Formula & Symmetry & Case & Method & Remark & Result & lab value \\
\hline
tetragonal silver indium selenide & - & +0.8% uniaxial strain along [001] & B1WC & - & calculated smallest direct gap 0.857 eV; median energy of the optical transitions 4.950 eV & unstrained AgInSe2 (chalcopyrite, I-42d): band gap = 1.24 eV (direct) \\
Al$_3$Ru$_4$Ta & P4/mmm, no. 123 & - & OFR2 & - & volume 13.8 Å³/atom & - \\
Ga$_5$PtU & P4/mmm, no. 123 & - & optB88-vdW & not the ground state; doubtful & largest spin moment on one atom 0.883 μB & ordered moment = 0.25 μB (for U) \\
Nb$_2$La$_2$BaO$_9$ & I4/mmm, no. 139 & +1% uniaxial strain along [100], other dimensions held & DFT-r2SCAN & - & mean electron mass 0.46 m_e & - \\
C$_{14}$H$_{16}$N$_2$S$_6$ & P-1, no. 2 & at 4 GPa & HSE06+D3(BJ) & - & mean electron mass 1.31 m_e & - \\
TaTi3C2Si2 & Pmm2 & at 3 GPa & DFT-r2SCAN & - & lattice constant a 3.010 Å; lattice constant b 5.672 Å; lattice constant c 6.371 Å; density 6.179 g/cm³; mean distance to the nearest neighbour 2.275 Å; shortest distance from Si to its first shell of neighbours 2.624 Å & - \\
AlZn$_3$ScO$_6$ & R3m, no. 160 & - & rigid-ion Morse (force field) & - & bulk modulus 181 GPa & - \\
BaAl2SnO6 & P4/mmm & - & SevenNet-0 (machine-learned potential) & - & shear modulus (Hill average) 29.12 GPa; Young's modulus (Hill average) 82.66 GPa; elastic constant C11 187.1 GPa; elastic constant C12 185.0 GPa; elastic constant C13 128.7 GPa; elastic constant C33 282.8 GPa & - \\
La4SbP2Te & P2/m & on the lattice of La4SbP2Se & PET-OMAD-S (machine-learned potential) & - & shear modulus (Hill average) 24.27 GPa; Young's modulus (Hill average) 65.89 GPa; Poisson's ratio (Hill average) 0.358; longitudinal speed of sound in a polycrystal 4.188 km/s; transverse speed of sound in a polycrystal 1.971 km/s; elastic Debye temperature 215.4 K & - \\
Ga$_2$MoHf$_2$ & P4/mbm, no. 127 & - & mBEEF & - & density of states within about 0.2 eV of the Fermi level 0.539 states/eV per atom & - \\
Ga6AsSb5 & R3 & - & PET-OMAD-S (machine-learned potential) & - & lowest optical phonon at the zone centre (negative if imaginary) 42.28 cm⁻¹ & - \\
Ga$_3$NiCo$_2$ & P4/mmm, no. 123 & -1% biaxial strain in the (001) plane & DFT-PBEsol & - & volume 11.7 Å³/atom & - \\
orthorhombic dichromium boride & - & - & DFT-HSE06 & - & density of states within about 0.4 eV of the Fermi level 0.469 states/eV per atom & - \\
SnZnAsP & I2$_1$2$_1$2$_1$, no. 24 & +3.6% uniaxial strain along [100] & DFT-r2SCAN & - & hole mass (harmonic mean over directions) 0.113 m_e; energy relative to the unstrained cell 6.680 meV/atom; uniaxial stress, positive in tension 2.601 GPa & - \\
VCrIr6 & P4/mmm & - & DFT-HSE06 & - & energy of formation -0.38 eV/atom & - \\
Ti$_3$Hf$_2$N$_5$ & I4/mmm, no. 139 & - & DFT-r2SCAN & - & lattice constant a 3.093 Å; lattice constant c 21.83 Å; density 9.075 g/cm³; mean distance to the nearest neighbour 2.115 Å & - \\